DFT results

According to r²SCAN, tetragonal MgLiPO₄ (I-4) has an atomic volume of 12.0 Å³ per atom. Experiment gives MgLiPO4 (Pnma) a volume of 10.05 Å³/atom (diffraction). According to r²SCAN, cubic NeCaF₂ (Fm-3m) has a shear elastic modulus of 37.5 GPa and an elastic modulus of 97.8 GPa. At the r²SCAN level, hexagonal Tl₃SrLi₂ (P6/mmm) shows a ρ_calc of 7.64 g/cm³, an energy relative to competing phases of 72 meV atom⁻¹, an atomisation energy per atom of 2.16 eV atom⁻¹ and a D(E_F) of 0.43 per eV per atom. According to r²SCAN+rVV10, tetragonal CuNbTi (I4mm) has a calculated E_gap of 0.00 eV. According to r²SCAN, monoclinic USr₂O₅ (P2₁/c) has a ρ_calc of 6.30 g/cm³, an energy relative to competing phases of -10 meV atom⁻¹ and an atomisation energy per atom of 6.31 eV atom⁻¹. In experiments on USr2O5 (P21/c), the density is 6.08 g/cm³ (294.65 K). At the phonons alone in PBEsol, at 300 K level, tetragonal TaHfC₂ (P4/mmm) shows an electron mean free path at 300 K of 7.1 nm. At the phonons alone in PBEsol, at 300 K level, NbVRe2 (Fm-3m) shows an electron mean free path at 300 K of 16.3 nm. At the r²SCAN+rVV10 level, Sr4Bi3 (I-43d) shows a magnetization M of 0.00 μ_B/atom. At the r²SCAN+D4 level, NbCO4 (Cmm2) shows a magnetization M of 0.00 μ_B/atom. At the the Bethe-Salpeter equation (on r²SCAN's bands) level, orthorhombic InNO₂Cl₂ (Cmcm) shows a S_1 exciton binding energy (BSE) of 3.514 eV, an energy difference ΔE between the lowest bright exciton and the lowest singlet state of 2703 meV and an energy of the lowest singlet exciton relative to the lowest triplet of 1173.8 meV. According to r²SCAN+rVV10, monoclinic SiCH₂Br₂ (C2/m) has a magnetization M of 0.00 μ_B/atom. According to r²SCAN, SrPd2P4 (I4/mmm) has a highest zone-centre vibrational wavenumber excluding the longitudinal-optical (LO) shift of 511 cm⁻¹, a lowest optic-mode frequency ω_opt,min of 68 cm⁻¹ and a frequency ω for in-phase motion of strontium and its periodic copies of 91 cm⁻¹. At the r²SCAN+rVV10 level, monoclinic Ta₂PdSe₆ (C2/m) shows an average C_abs/V of a small sphere in water (λ = 700–1350 nm) of 4.4 μm² per μm³ and an average C_abs/V of a small sphere in water (λ = 400–700 nm) of 9.7 μm² per μm³. According to a calculation of effective masses (r²SCAN on HSE06's structure, without spin-orbit coupling), ZnSiSbAs (Cc) has an abs(E_v↑ − E_v↓) of 0.00 eV and a mean m* of the heavier charge carrier (r²SCAN) of 0.27 m0. At the r²SCAN level, Fe3GaN (R-3m) shows a maximum local moment m_max of 2.22 μB, a magnetization of 0.00 T, an unsigned degree of spin polarisation at E_F of 0.0 % and an energetic preference for ferromagnetism over the lowest-lying alternative ordering of -14 meV per magnetic atom. According to r²SCAN, tetragonal CuSr₂O₂Cl₂ (I4/mmm) has a ρ_calc of 4.59 g/cm³, an energy relative to competing phases of -21 meV atom⁻¹ and an atomisation energy per atom of 4.62 eV atom⁻¹.